Calculated properties

When AgSbF8 [P-1] is calculated with HSE, the calculated E_gap is 2.79 eV. We ran HSE on vacancy-ordered double perovskite Cs2ZrCl6 and found that its calculated E_gap is 4.95 eV. As measured, Cs2ZrCl6 (Fm-3m) has an optical gap of 4.77 eV (nanostructure, UV-visible absorption onset). We ran r²SCAN on NiRh2Sb3Te3 [Pmn2_1] and found that its calculated E_gap is 0.00 eV. When K2Mg(CO3)2 [R-3m] is calculated with HSE06+D3, the calculated E_gap is 6.25 eV. When Ra2TeSe [R-3m] is calculated with HSE, the calculated E_gap is 2.64 eV. We ran HSE on CdBr2 [R-3m] and found that its calculated E_gap is 4.07 eV. When KAs4O6Cl [P6/mmm] is calculated with DD-r2SCANH with spin-orbit coupling, the calculated E_gap is 5.80 eV. We ran r2SCAN+rVV10 on rhombohedral perovskite LaAlO3 and found that its calculated E_gap is 4.34 eV. When it is measured, the band gap is 5.6 eV (single crystal, optical measurement). When Hf(HPO3)2 [P2_1/c] is calculated with DD-r2SCANH with spin-orbit coupling, the calculated E_gap is 9.33 eV. When CaMgSi [P4/nmm] is calculated with r²SCAN, the calculated E_gap is 0.23 eV. Experimentally, CaMgSi (Pnma) has a band gap of 0.26 eV (photoemission). When K5GdO4 [Pmmn] is calculated with r²SCAN, the calculated E_gap is 2.41 eV. When La3ScO6 [Ia-3] is calculated with r²SCAN, the calculated E_gap is 2.92 eV. We ran r²SCAN on RaBaPd2P2 [P2_1] and found that its calculated E_gap is 0.00 eV. We ran r²SCAN on HfZrO4 [P2_1] and found that its calculated E_gap is 4.59 eV. We ran r2SCAN+rVV10 on Ga2I3 [P21/c] and found that its calculated E_gap is 2.52 eV. We ran HSE on CuTe2Br [P21/c] and found that its calculated E_gap is 1.29 eV. Measurements on it find an optical gap of 1.2 eV (single crystal, 298 K, spectral reflectance). We ran HSE on Ca3Bi2Cl12 [P312] and found that its calculated E_gap is 4.84 eV. We ran r²SCAN on Na4SiO4 [Cmcm] and found that its calculated E_gap is 3.77 eV. When Li2Ni2O3 [Pmmm] is calculated with r²SCAN, the calculated E_gap is 0.75 eV. When NpCu4Al8 [I4/mmm] is calculated with r²SCAN, the calculated E_gap is 0.00 eV. When BaNiS2 [P4/nmm] is calculated with GGA-PBE, the calculated E_gap is 0.00 eV. When Ba3NiCu2 [Cmcm] is calculated with r²SCAN, the calculated E_gap is 0.00 eV. We ran r²SCAN on ZrAu2Zn [Fm-3m] and found that its calculated E_gap is 0.00 eV. When LiSbO2 [C2/c] is calculated with optB86b-vdW, the calculated E_gap is 1.91 eV. When Ba3V2O8 [R-3m] is calculated with DD-r2SCANH with spin-orbit coupling, the calculated E_gap is 6.65 eV. Experiment gives Ba3V2O8 (R-3m) a band gap of 3.8 eV (powder, diffuse reflectance). We ran GGA-PBE on LaPt3Be2 [P6/mmm] and found that its calculated E_gap is 0.00 eV. When Cs3Cu3Nb2Te8 [C2/c] is calculated with r2SCAN+rVV10, the calculated E_gap is 1.25 eV. When Ca2Ti2O5Cl2 [I4/mmm] is calculated with rev-vdW-DF2, the calculated E_gap is 2.06 eV. When CaMg2As2 [P-3m1] is calculated with HSE, the calculated E_gap is 1.89 eV. We ran DFT-LDA on Mg2Pd3Ga2Sn2 [P3m1] and found that its calculated E_gap is 0.00 eV. We ran r²SCAN on NiThN2 [I4/mcm] and found that its calculated E_gap is 0.00 eV. When CdBeTe2 [I-42d] is calculated with r²SCAN, the calculated E_gap is 2.32 eV.